r²SCAN predicts that TaHf4N4 [I4/m] has a heat of formation of -1.66 eV per atom. HSEsol gives Cu2ZnSnS4 [I-4] a heat of formation of -0.61 eV per atom. Experimentally, it has a formation enthalpy of -468 kJ/mol (at 298 K, by reaction calorimetry from simple sulphides). r²SCAN gives NbCaF6 [R-3m] a heat of formation of -3.62 eV per atom. r²SCAN gives HgAg2BaF6 [Cmmm] a heat of formation of -2.10 eV per atom. HSE06+D3 predicts that Cu2BeGeSe4 [I-4] has a heat of formation of -0.47 eV per atom. r²SCAN predicts that TaRu16Bi7O48 [P-31m] has a heat of formation of -1.24 eV per atom. r²SCAN+rVV10 predicts that CdAlBiTe [R3m] has a heat of formation of -0.25 eV per atom. r²SCAN gives Ti15AlN16 [Im-3m] a heat of formation of -1.89 eV per atom. r²SCANh gives OsTi7Zn8N16 [P1] a heat of formation of -0.88 eV per atom. HSE predicts that Sr2BN2F [Pnma] has a heat of formation of -1.88 eV per atom. r²SCAN+rVV10 predicts that LiPdSn4 [I4/mcm] has a heat of formation of -0.27 eV per atom. r²SCAN predicts that Al2SeO6 [P4_2/mnm] has a heat of formation of -2.09 eV per atom. r²SCAN predicts that AgRuTi4 [P4/mmm] has a heat of formation of -0.29 eV per atom. r²SCAN+rVV10 predicts that TiHf7O16 [P1] has a heat of formation of -3.77 eV per atom. r²SCAN+D4 gives HfTeSe4 [Cmc2_1] a heat of formation of -0.76 eV per atom. r²SCAN gives Ga2Zn2Tb [I4/mmm] a heat of formation of -0.54 eV per atom. optB86b-vdW gives SnGeS2 [Pmc2_1] a heat of formation of -0.43 eV per atom. r²SCAN gives LuSiB [P-6m2] a heat of formation of -0.68 eV per atom. BEEF-vdW gives Mg15Th [P-6m2] a heat of formation of 0.04 eV per atom. r²SCAN+rVV10 predicts that Ge3Te2Se [P-3m1] has a heat of formation of -0.06 eV per atom. r²SCAN+rVV10 predicts that GaCd2LiS4 [I-42m] has a heat of formation of -0.98 eV per atom. HSE06+D3 predicts that γ-GaSe [R3m] has a heat of formation of -0.67 eV per atom. When GaSe (phase not stated) is measured, the formation enthalpy is -0.8354 eV/atom. r²SCAN predicts that Ga3IrSr [Cmcm] has a heat of formation of -0.58 eV per atom. r²SCAN predicts that V54C [P4/mmm] (no spin) has a heat of formation of -0.02 eV per atom. r²SCAN predicts that IrRuO4 [Cmmm] has a heat of formation of -1.08 eV per atom. r²SCAN predicts that Co3Mo3C [Fd-3m] has a heat of formation of 0.00 eV per atom. r²SCAN gives NbOBr2 [Immm] (no spin) a heat of formation of -1.77 eV per atom. r²SCAN gives hexagonal GaP a heat of formation of -0.51 eV per atom. Measurements on GaP (F-43m) find a formation enthalpy of -0.5348 eV/atom (298 K, tin solution calorimetry). r²SCAN+rVV10 predicts that Na2HgSiTe4 [C2] has a heat of formation of -0.50 eV per atom. r²SCAN gives InPtLi2 [F-43m] a heat of formation of -0.63 eV per atom. r²SCAN gives GaSm2Te [Cmcm] a heat of formation of -1.22 eV per atom. HSE gives AlSc7La8O24 [P-1] a heat of formation of -3.63 eV per atom.